First-principles data

DFT (PBEsol) gives In3Al2Sb2As3 in R3m a minimum optical phonon frequency ω_min at the Γ point (imaginary modes negative) of 28.27 cm-1.
DFT (PBEsol) predicts that MgZn2WN4 in I-42m (remark: without LO-TO splitting) has a highest Γ-point phonon frequency of 884 cm-1.
PBEsol+D3 gives CaGe in Cmcm (under biaxial strain of +3% in the (001) plane) a computed energy gap of 0.00 eV.
PBEsol0 predicts that ZrVI6 in P-31m (under an applied pressure of 4 GPa) (remark: not the ground state) has a computed energy gap of 1.87 eV.
DFT (PBEsol) gives ScPO4 in P2/c a computed minimum vertical band gap of 3.804 eV.
optB88-vdW gives TiNbGe in I4/mmm an E_f of -0.49 eV atom⁻¹.
optB88-vdW gives BaCaAu2Zn2 in P-3m1 a cell volume per atom of 24.1 A^3/atom.
DFT (r2SCAN) gives Zr2VRh in P4/mmm (at the lattice parameters of Ta2VRh) (remark: without LO-TO splitting) a highest Γ-point phonon frequency of 274 cm-1.
Experimentally, CaWO4 (I41/a) has a highest zone-centre phonon of 911 cm⁻¹ (room-temperature Raman scattering). DFT (PBEsol) gives calcium tungstate in P2/c (remark: without LO-TO splitting) a highest Γ-point phonon frequency of 896 cm-1.
HSE12 gives barium cuprate in Cmmm a cell volume per atom of 15.0 A^3/atom.
r2SCAN+rVV10 predicts that Re9C2N in P-62m (remark: doubtful: it includes the strain energy of another functional's geometry) has an E_f of -0.10 eV atom⁻¹.
hybrid DFT (HSE06) predicts that Dy4Ni4BiSb3 in P-43m has a spin polarisation of the electronic states near the Fermi level of -93.26 % and a maximum site-projected spin moment of 5.185 μ_B.